Simulation summary

formula	space group	system	functional	result	observed
rhombohedral nickel(III) fluoride	R$\bar{3}$, No. 148	-	r2SCAN	volume 11 Å³/atom	-
orthorhombic Li$_{2}$MnSe$_{2}$	Fdd2, No. 43	-	HSE06	computed band gap 3.6 eV	-
CuAl4As3S2	I-4m2	-	r2SCAN+rVV10	density 3.67 g/cm³; energy above competing phases 32 meV/atom; cohesive energy 4.16 eV/atom	-
tetragonal Ni$_{2}$SnZr$_{2}$	P4/mbm, No. 127	no spin	r2SCAN	formation energy -0.6 eV/atom	-
triclinic I$_{6}$SeTa$_{2}$	P$\bar{1}$, No. 2	gap: HSE06, wavelength: 589, thickness: 500	r2SCAN+rVV10	computed Kane energy of the transition across the least direct gap 0.07 eV	-
CrF4	I41	-	r2SCAN+U	volume 14 Å³/atom	CrF4 (C2/c): volume = 12.42 Å³/atom (diffraction)
orthorhombic Al$_{5}$LaNi$_{2}$	Immm, No. 71	-	PBE	shear modulus 60 GPa; Young's modulus 149 GPa	-
hexagonal AgAu$_{2}$In$_{3}$Lu$_{3}$	P$\bar{6}$2m, No. 189	-	r2SCAN	shear modulus 39 GPa; Young's modulus 102 GPa	-
cubic Be$_{2}$MnRh	Fm$\bar{3}$m, No. 225	-	PBE	volume 11 Å³/atom	-
rhombohedral As$_{2}$Lu$_{3}$S$_{2}$Tl	R$\bar{3}$m, No. 166	-	rev-vdW-DF2	volume 24 Å³/atom	-
hexagonal silicon(IV) oxide	P6$_{3}$/mmc, No. 194	-	r2SCAN	density 1.58 g/cm³; energy above competing phases 42 meV/atom; cohesive energy 6.43 eV/atom	SiO2 (phase not stated): density = 2.65 g/cm³ (crystalline), cohesive energy = 6.43 eV per atom (heats of formation)
rhombohedral Hf$_{2}$N$_{4}$Nb$_{2}$Sc	R$\bar{3}$m, No. 166	-	r2SCAN	formation energy -1.7 eV/atom	-